Calculated properties

When a sheet of MoReS4 [Pm] (1 layer) is calculated with GGA-PBE (remark: doubtful: it includes the strain energy of another functional's geometry), the formation energy is -0.63 eV per atom.
We ran HSE06@PBE on a 2D slab of monoclinic SnHf2S6 [No. 12] (2 monolayers) and found that its electron affinity is 5.28 eV.
When the point defect Mg_Zn (q = 0) in rhombohedral ordered Mg0.5Zn0.5O [No. 166] (in-plane biaxial strain of -1.5%, (0001) orientation (pseudocubic {111}), 28-atom simulation cell, elemental phases as reference) is calculated with GGA-PBEsol, the formation energy is -2.87 eV.
When Mg2CdZnO4 [P3m1] is calculated with r²SCAN, the formation energy is -2.10 eV per atom.
When a 2D slab of ZnMgCd2Cl8 is calculated with HSE06@PBE, the ionization potential is 8.96 eV.
When Li2KAgF4 [I-4] is calculated with LDA (remark: doubtful: it relaxed to a cell whose proportions differ from the given one's by over 8%), the mean electron effective mass is 0.62 electron masses.
We ran GGA-PBE on the (001) facet of monoclinic TiSiO4 [No. 4] (d_slab = 4.8 Å) (remark: doubtful: it includes the strain energy of another functional's geometry) and found that its surface energy is 1.21 J/m².
We ran GGA-PBE on tetragonal Ni2SrAs2 [No. 139] and found that its lattice constant a is 4.155 Å and its lattice constant c is 10.64 Å. When it is measured, a = 4.148, c = 10.231 Å (ThCr2Si2-type collapsed tetragonal, single crystal, 300 K, single-crystal XRD).
We ran r²SCAN on orthorhombic ordered Ta0.5Nb0.5N [No. 25] and found that its density of states within about 0.4 eV of the Fermi level is 0.073 states/eV per atom.
We ran GGA-PBEsol on monoclinic Co5Fe [No. 8] and found that its lattice constant a is 9.069 Å, its lattice constant b is 2.458 Å, its lattice constant c is 5.846 Å, its density is 9.265 g/cm³, its mean distance to the nearest neighbour is 2.430 Å and its β of the conventional cell is 105.4 °.
We ran SevenNet-l3i5 (machine-learned potential) on rhombohedral Al2InScO6 [No. 146] and found that its volume is 10.6 Å³ per atom.
When the point defect Pb_Bi in hexagonal TaBiN2S [No. 187] (substitution level 1/6) is calculated with LAK, the density of states within about 0.4 eV of the Fermi level is 0.150 states/eV per atom.
When the (100) surface of Ga3P2As [I-4m2] (7.8 Å film) is calculated with HSE06@PBE, the ionization potential is 5.58 eV.
We ran GGA-PBE on the point defect V_Si (q = 0) in orthorhombic tridymite (SiO2) [No. 20] (silicon-rich, 36 atoms/cell) (remark: doubtful: it includes the strain energy of another functional's geometry) and found that its formation energy is 14.11 eV.
We ran GGA-PBE on tetragonal Ag2O [No. 134] (-1.6% biaxial strain in the (001) plane) and found that its lattice constant a is 4.739 Å and its lattice constant c is 4.944 Å.
We ran GGA-PBEsol on the point defect V_Se (q = 0) in a sheet of GeSe (36-atom host supercell) and found that its ionization potential is 4.23 eV.
We ran GGA-PBE on the point defect V_N (q = 0) in chalcopyrite MgSiN2 (32-atom host supercell) and found that its net spin moment of the cell is 0.986 μB and its largest spin moment on one atom is 0.249 μB.
When Si substituting for Ga in GaSb [P3m1] (1 in 18) is calculated with r²SCAN (remark: doubtful), the substitution energy is 1.39 eV.
When PtBiTe [P213] is calculated with GGA-PBEsol, the density of states within about 0.4 eV of the Fermi level is 0.459 states/eV per atom.
We ran GGA-PBEsol on the (11-20) surface of PbCdSSe [R3m] (4.0 Å film) and found that its electron affinity is 3.44 eV.
We ran HSE on rhombohedral ZrSrO2 [No. 160] and found that its theoretical band gap is 0.88 eV.
We ran GGA-PBEsol on monoclinic SiC [No. 8] and found that its volume is 10.8 Å³ per atom. In experiments on SiC (24-layer polytype, R3m), the volume is 10.37 Å³/atom (diffraction).
We ran PBE+D3(BJ) on a 2D slab of monoclinic ordered W0.5Mo0.5S2 [No. 8] (1L) and found that its theoretical smallest direct gap is 1.782 eV. Experimentally, bulk W0.5Mo0.5S2 (alloy, P63/mmc) has a smallest direct gap of 1.85 eV (photoluminescence).
We ran GGA-PBE on tetragonal ZrHfGeSiO8 [No. 82] and found that its formation energy is -2.78 eV per atom.